compound; symmetry; case; measured; functional; remark; result
orthorhombic HfO2; Pca2_1; +3% uniaxial deformation along [100]; -; PBE; -; "direction-averaged hole mass mh (harmonic mean) 2.362 m0; strain energy Es 7.587 meV per atom; uniaxial tensile stress (negative in compression) 6.757 GPa"
rhombohedral RhPt; R-3m; (0001) plane strained biaxially by +0.8%; -; PBEsol; -; atomic volume 14.4 Å³/atom
L12 ScPt3; Pm-3m; -; -; PBE; without LO-TO splitting; highest-frequency Γ mode without LO–TO splitting 219 cm^-1
orthorhombic LaNbO4; Cmmm; -; LaNbO4 (C2/c): optical gap = 4.35 eV (from a fit that allows for excitons, at an unstated temperature, by diffuse reflectance, on a powder); PBEsol; -; computed smallest direct gap 2.427 eV
tetragonal Cd2TeS; P4/mmm; -; -; r2SCAN; -; "mass density 6.516 g/cc; mean nearest-neighbour distance 2.897 Å; a-axis length 4.112 Å; unit-cell edge length c 5.794 Å; average distance from the Cd site to its 6 nearest neighbors 2.904 Å"
beta-CoAl; -; +2% uniaxial deformation along [111]; -; r2SCAN; without LO-TO splitting; highest-frequency Γ mode without LO–TO splitting 353 cm^-1
monoclinic Ga5AlSb6; Cm; -; -; PET-OMat-S (machine-learned potential); -; "arithmetic mean of the Voigt and Reuss shear moduli 27.61 GPa; Young's modulus E in the Hill approximation 68.55 GPa; Poisson's ratio (Hill) 0.241; calculated Vickers hardness (empirical relation) 4.170 GPa; longitudinal wave speed cL in a polycrystal 3.989 km s⁻¹; transverse sound velocity vt of the polycrystalline aggregate 2.329 km s⁻¹"
orthorhombic YSc2Ga2N5; Imm2; -; -; PBEsol; -; direction-averaged hole mass mh (harmonic mean) 0.432 m0
rhombohedral KLiTaNbO6; R3; -; -; SevenNet-l3i5+D3(BJ) (machine-learned potential); -; bulk modulus B0 73 GPa
monoclinic Bi2Se3; C2/c; -; -; GFN1-xTB (tight binding); -; ΔE (vs. R-3m phase) 58.86 meV per atom
TiMnO4; Pmn21; -; -; optB86b-vdW+U; not the ground state; magnetic moment per atom 0.50 μ_B/atom
T-La2CuO4; I4/mmm; (001) plane strained biaxially by +3%; -; PBE; -; lattice strain Δd/d0 of the (001) planes -2.447 %
orthorhombic HfMoGe2; Immm; -; -; MACE-MPA-0 (machine-learned potential); -; ΔEf -0.18 eV/atom
orthorhombic CsRbPt3S4; Fmm2; -; -; r2SCAN; -; atomic volume 26.5 Å³/atom
Hf2TiSe3Te3; -; ultrathin sheet; -; PBE; -; "a-axis length 3.761 Å; lattice parameter b 19.90 Å; mean nearest-neighbour distance 2.697 Å; geometric thickness (center to center of the outermost atoms) 3.545 Å; shortest Se–neighbor distance in the first coordination shell 2.583 Å; longest Se bond length in the first coordination shell 2.692 Å"
Na4Ca2CS2; P4/mmm; -; -; PBEsol; doubtful: it includes the strain energy of another functional's geometry; ΔEf -0.23 eV/atom
tetragonal Cs2PdI6; I4/mmm; -; -; PBE; -; atomic volume 44.1 Å³/atom
SrSnTi2O6; P4/mmm; at 4 GPa; -; PBEsol; -; "a-axis length 3.875 Å; unit-cell edge length c 7.756 Å; mass density 5.677 g/cc; mean nearest-neighbour distance 2.096 Å; shortest Sr–neighbor distance in the first coordination shell 2.724 Å; longest Sr bond length in the first coordination shell 2.740 Å"
monoclinic GaSc2AlN4; P2/m; -; -; PBEsol; -; ΔEf -1.43 eV/atom
tetragonal ZrSi4C5; I-4; -; -; PBEsol; -; computed band gap 1.76 eV
InSbSe2Te; -; ultrathin sheet; -; LDA; -; ΔEf -0.23 eV/atom
tetragonal Pt3Ni3Sn2; P-4m2; -2.4% [110] uniaxial strain, lateral dimensions fixed; -; PBEsol; doubtful; N(E) within ~0.2 eV of EF 0.382 states/eV per atom
Bi3AsSe6; -; ultrathin sheet, εxx = +4.8%, other strain components zero, x ∥ shortest lattice vector; -; PBE0@PBE; doubtful; valence band maximum below the vacuum level 6.67 eV
tetragonal K4HI3; P4/mmm; -; -; PBEsol; -; "direction-averaged hole mass mh (harmonic mean) 8.236 m0; arithmetic mean of the Voigt and Reuss shear moduli 6.40 GPa; Young's modulus E in the Hill approximation 16.32 GPa; elastic stiffness constant C11 20.01 GPa; elastic stiffness constant C12 12.21 GPa"